DFT results

Crystal, Space group, Case, Functional, Remark, Result, measured
trigonal InGaN₂, P3m1, "ε_[11̄00] = -0.75%, uniaxial", PBEsol, doubtful: the gap is so narrow that the bands may be inverted, electron effective mass 0.05 electron masses, -
tetragonal Ge₃Si, P4̄m2, "ε_[100] = -0.75%, uniaxial", PBE, without LO-TO splitting, highest zone-center phonon 387 cm⁻¹, -
hexagonal CsMgBr₃, P6₃/mmc, using the CsCdBr₃ cell parameters, LDA, -, hole mass (harmonic mean over directions) 1.166 m_e, -
monoclinic Hf₂ZrSiSe₈, Cm, -, LDA, -, computed band gap 0.6 eV, -
BiSbI₆, -, "freestanding sheet, uniaxially strained by +2% along a shortest lattice vector, transverse dimensions unchanged", PBE, -, "energy relative to the unstrained cell 0.796 meV/atom; uniaxial stress, positive in tension 0.213 N/m", -
orthorhombic SiO₂, Imma, "+1.6% biaxial strain parallel to (100), zero out-of-plane strain", revPBE+D3(BJ), -, computed smallest direct gap 5.392 eV, "unstrained SiO2 (P42/mnm): optical gap = 8.75 eV (single crystal, 290 K, optical absorption threshold)"
tetragonal Ti₂CO₂, I4̄m2, -, r²SCAN+rVV10, -, volume 12 Å³ per atom, -
rhombohedral AlGa₃P₃N, R3m, -, GFN1-xTB (tight binding), -, shear modulus (Hill average) 37.91 GPa; Young's modulus (Hill average) 96.79 GPa; elastic constant C11 126.6 GPa; elastic constant C12 45.81 GPa; elastic constant C13 39.67 GPa; elastic constant C33 146.8 GPa, -